Simulation summary

| Compound | Space group | System | expt. | Theory | Computed smallest direct gap [eV] |
|---|---|---|---|---|---|
| KCaCO3F | P-6m2 | - | - | r2SCANh | 5.792 |
| SnCdSeTe | P6<sub>3</sub>mc | - | - | GW (G0W0 from r2SCAN) | 0.987 |
| AgMgVSO<sub>3</sub> | P1 | - | - | r2SCANh | 2.924 |
| CsAlSi | P6<sub>3</sub>/mmc | - | - | M05-2X | 2.227 |
| Al2NP | Pmn21 | - | - | r2SCAN meta-GGA | 0.691 |
| chalcopyrite AgAlSe<sub>2</sub> | - | - | band gap = 2.55 eV | DSH | 2.876 |
| Ag<sub>2</sub>ZnPbS<sub>4</sub> | I-4 | - | - | HSE06 hybrid DFT | 0.805 |
| ordered PbS<sub>0.5</sub>Se<sub>0.5</sub> | I4<sub>1</sub>/amd | at 3 GPa | PbS0.5Se0.5 (alloy, Fm-3m) at ambient pressure: band gap = 0.33 eV (300 K) | DSH | 0.330 |